| compound | symmetry | system | method | remark | result | experimental value |
|---|---|---|---|---|---|---|
| Pt4Ag | R-3m, #166 | (10-11) face, film thickness 9.5 Å | HSE | doubtful: it includes the strain energy of another functional's geometry | surface energy 1.76 J/m² | - |
| Al2BAs3 | Imm2 | (010) surface, 22.8 Å film | WC | - | calculated band gap 0.57 eV | - |
| SrRh2 | P6_3/mmc, #194 | Ag-on-Rh substitution (site 1 of 2), with 12.5% silver | DFT-LDA | - | density of states N(E) averaged over approximately E_F ± 0.4 eV 1.081 states/eV per atom | - |
| CuBSe2 | Pna21 | (010) surface, 3.7 Å film | r²SCAN | - | calculated E_g (direct) 1.481 eV | - |
| GaAl5Sb6 | Pmm2, #25 | neutral Al antisite on the Ga site, 48-site supercell, all Δμ = 0 relative to the elemental phases | r2SCAN+D3(BJ) | - | ΔE_f -0.06 eV | - |
| Ba2CrO3F | P4/nmm | - | HISS | - | total magnetic moment per atom 0.43 μB per atom | - |
| silicon dioxide (SiO2) | P6_322, #182 | Br-on-O substitution (site 1 of 2), sublattice concentration 1/24 | r2SCAN+rVV10 | doubtful: it includes the strain energy of another functional's geometry | energy of substitution 5.61 eV | - |
| MgNb4O10 | P1, #1 | Zr-on-Nb substitution (site 4 of 4), sublattice concentration 1/8 | GGA-PBEsol | - | energy of substitution -2.09 eV | - |
| Mo3S2Se4 | - | neutral S vacancy (site 1 of 2) in a sheet, 27-atom supercell | HISS | doubtful | E_vac − E_VBM 5.55 eV | - |
| Cr2TiW2N5 | P3m1, #156 | - | TASK | - | density of states N(E) averaged over approximately E_F ± 0.4 eV 0.585 states/eV per atom | - |
| RaGa2SiSe6 | P1, #1 | neutral Cu interstitial, 30-site supercell, all Δμ = 0 relative to the elemental phases | PET-MAD-S 1.6 (machine-learned potential) | - | ΔE_f 1.29 eV | - |
| BaHf2O5 | C2/m, #12 | H-on-O substitution (site 5 of 8), sublattice concentration 1/30 | r²SCAN | - | energy of substitution 5.78 eV | - |
| PdNi7 | R-3m | - | PET-OMat-S (machine-learned potential) | - | Hill-averaged shear modulus G_H 85.77 GPa; VRH Young's modulus 224.8 GPa; elastic constant C11 333.3 GPa; elastic constant C12 141.4 GPa; elastic constant C13 118.5 GPa; elastic constant C33 355.6 GPa | - |
| NaMg2InSe4 | I-42m, #121 | - | vdW-DF3-opt2 | - | calculated max. energy gap near E_F 1.884 eV; calculated energy separation between the highest filled and lowest empty states 1.884 eV | - |
| Y3CTe | Cmcm, #63 | (100) face, film thickness 7.6 Å | r²SCAN | - | average distance from each atom to its closest neighbor 2.499 Å; extent of the slab's atomic coordinates along the surface normal 5.943 Å; shortest interatomic contact 2.268 Å | - |
| MgV2P2O10 | C2/m, #12 | Fe-on-vanadium substitution, sublattice concentration 1/6 | r²SCAN | - | a-axis length 8.813 Å; b-axis lattice constant 6.352 Å; c-axis length 6.356 Å; average nearest-neighbor distance at the doped site 1.668 Å; ΔV_atom/V_atom -0.323 % | - |
| WSi | P4/nmm, #129 | (110) face, film thickness 11.2 Å | rev-vdW-DF2 | - | work function Φ 4.75 eV | - |
| InGa5Te3Se3 | Cm, #8 | - | MACE-MPA-0+D3(BJ) (machine-learned potential) | - | minimum optical phonon frequency ω_min at the Γ point (imaginary modes negative) 37.37 1/cm | - |
| Ti2Pd3Ag | P4/mmm, #123 | - | MACE-MPA-0 (machine-learned potential) | - | minimum optical phonon frequency ω_min at the Γ point (imaginary modes negative) 59.81 1/cm | - |
| Rb2PdP2 | Cmcm, #63 | neutral P antisite on the Pd site, 30-atom supercell | RS-DDH | doubtful | calculated max. energy gap near E_F 0.797 eV | - |
| NbRhNi2 | Pmmn, #59 | (001) face, film thickness 9.2 Å | r²SCAN | - | density of states N(E) averaged over approximately E_F ± 0.2 eV 0.754 states/eV per atom | - |
| PdNi2Au3Sn6 | P-3m1 | (10-10) surface, 3.6 Å film | r²SCAN | - | density of states N(E) averaged over approximately E_F ± 0.2 eV 0.587 states/eV per atom | - |
| CoPd2Ni9 | P4/mmm | - | GGA-PBEsol | - | density of states N(E) averaged over approximately E_F ± 0.4 eV 1.423 states/eV per atom; spin polarisation in the vicinity of the Fermi level -63.56 %; highest spin magnetic moment among all atomic sites 1.831 μB | - |
| VRh | P2/m, #10 | (001) face, film thickness 6.5 Å | GGA-PBEsol | - | surface energy 2.67 J/m² | - |
| ordered In1.5Ga0.5O3 | R-3, #148 | - | GGA-PBEsol | - | a-axis length 8.941 Å; c-axis length 10.61 Å | - |
| Al2Se5 | C2/m, #12 | - | TASK | - | CBM effective mass 0.41 mₑ | - |
| Zr3C2O | C2/m | (010) surface, 4.9 Å film | AM05 | - | work function Φ 2.57 eV | - |
| Cs2Pd3S4 | Fmmm | - | HISS | - | calculated band gap 2.80 eV | - |
| ZrAu2Ga | Fm-3m, #225 | - | GAM | - | enthalpy of formation -0.34 eV atom⁻¹ | - |
| O3-sodium titanium disulfide | R-3m, #166 | neutral H interstitial, 28-site supercell, all Δμ = 0 relative to the elemental phases | AM05 | doubtful: it includes the strain energy of another functional's geometry | ΔE_f 1.00 eV | - |
| Sn2PtS4Se2 | - | neutral S vacancy (site 2 of 4) in a sheet, 27-atom supercell | GGA-PBEsol | doubtful | E_vac − E_VBM 5.29 eV | - |
| barium pyrovanadate (Ba2V2O7) | C2/m, #12 | Y-on-Ba substitution, with 25% yttrium | HSE | - | calculated max. energy gap near E_F 3.960 eV; calculated energy separation between the highest filled and lowest empty states 0.170 eV; net spin magnetisation per cell 1 μB; highest spin magnetic moment among all atomic sites 0.363 μB | undoped Ba2V2O7 (P-1): band gap = 3.09 eV (powder, UV-visible absorption edge) |